DFT results

PET-OMat-S (machine-learned potential) gives YSc2GaN4 in Pmmm an isotropic shear modulus μ (Hill approximation) of 104.1 GPa, a Hill Young's modulus E_H of 261.3 GPa, a Poisson's ratio (Voigt–Reuss–Hill average) of 0.255, an aggregate compressional wave velocity V_P of 7.744 km s⁻¹, a speed of sound (shear waves, polycrystal) of 4.441 km s⁻¹ and an elastic Debye temperature θ_D of 641.9 K. rSCAN gives Sc2RuCu in Fm-3m, #225 a density of states N(E) averaged over approximately E_F ± 0.2 eV of 0.535 states/eV per atom and an average Fermi velocity of 5.655 10⁵ m/s. DFT-LDA gives NbW2S2Se4 in P3m1 (remark: doubtful: it includes the strain energy of another functional's geometry) a ΔE_f of -0.80 eV/atom. DFT (PBEsol) predicts that CoNiAl4O8 in F-43m, #216 (remark: not the ground state) has a magnetization M of 0.36 Bohr magnetons per atom. mBEEF gives Pb2SnO4 in I4/mmm a V/N of 15.3 A^3/atom. PET-OMat-S (machine-learned potential) predicts that CoPt in Amm2, #38 has a V/N of 13.5 A^3/atom. When CoPt (P4/mmm) is measured, the volume is 13.34 Å³/atom (diffraction). DFT-LDA gives Cr2BiTe6 in P-31m, #162 (moments aligned ferromagnetically) a V/N of 26.4 A^3/atom. r2SCAN meta-GGA predicts that Ti3Pb in Pm-3m, #221 has a density of states N(E) averaged over approximately E_F ± 0.2 eV of 1.313 states/eV per atom and an average Fermi velocity of 1.883 10⁵ m/s. r2SCAN meta-GGA gives Pt6AgAu in P4/mmm, #123 ((001)-plane biaxial strain: +3%, cell clamped out of plane) (remark: doubtful) a strain energy per atom of 38.88 meV/atom. DFT-LDA gives Co2Pt7 in Fmmm, #69 (remark: doubtful: it includes the strain energy of another functional's geometry) a ΔE_f of -0.04 eV/atom. DFT (PBEsol) predicts that Cd4La3CePd8 in R-3m, #166 has a theoretical density of 9.192 g/cm^3, an average nearest-neighbor distance ⟨d_NN⟩ of 2.793 Å, a lattice constant a of 9.247 Å, a c-axis lattice parameter of 13.60 Å and an avg. NN distance at the Ce site (8 neighbors) of 3.012 Å. r2SCAN meta-GGA gives Li2AgAsI6 in R-3 (at 6 GPa) a V/N of 26.9 A^3/atom. DFT (PBEsol) gives RbCrS2 in C2/c a ΔE_f of -0.91 eV/atom. PET-OMat-S (machine-learned potential) gives Cd2HgZnSeTe3 in Pmm2 a B_0 of 38 GPa. r²SCAN+D3(BJ) predicts that VPtTe4 in P2/m, #10 has a magnetization M of 0.30 Bohr magnetons per atom. HSE12s gives HfFePd6 in P4/mmm, #123 a density of states N(E) averaged over approximately E_F ± 0.2 eV of 0.174 states/eV per atom, a spin polarisation in the vicinity of the Fermi level of 8.91 % and a largest on-site spin moment of 4.095 μ_B. RPA@r²SCAN gives RhGe2 in Fm-3m, #225 a ΔE_f of -0.23 eV/atom. SevenNet-0 (machine-learned potential) gives Ca4PbO5 in I4, #79 a V/N of 15.1 A^3/atom. HSE06+D3(BJ) predicts that DyIBr in P21/m, #11 (in the unit cell of LaIBr) has a largest on-site spin moment of 4.040 μ_B. HSE12 predicts that MgZr2N in C2/m, #12 has a theoretical VBM–CBM gap of 0.00 eV. HSE12 gives Sn4AtI7 in Cm (on the lattice of Pb4AtI7) a theoretical direct gap E_g,dir of 2.522 eV and a hole effective mass m_h* harmonically averaged over directions of 1.194 mₑ. MACE-MPA-0 (machine-learned potential) predicts that Ta2RhNi8 in C2/m, #12 has an isotropic shear modulus μ (Hill approximation) of 89.15 GPa, a Hill Young's modulus E_H of 235.4 GPa, a Poisson's ratio (Voigt–Reuss–Hill average) of 0.320, an aggregate compressional wave velocity V_P of 5.435 km s⁻¹, a speed of sound (shear waves, polycrystal) of 2.796 km s⁻¹ and an elastic Debye temperature θ_D of 403.1 K. HSE06 hybrid DFT gives CsAlAsH in P3m1 (+1.6% biaxial strain in the (0001) plane) a perpendicular strain ε_⊥ along the (0001) normal of -1.159 %. PET-OMat-S (machine-learned potential) predicts that Sc5Ag4Al in P4/mmm (-0.75% biaxial strain in the (100) plane) has a V/N of 20.1 A^3/atom.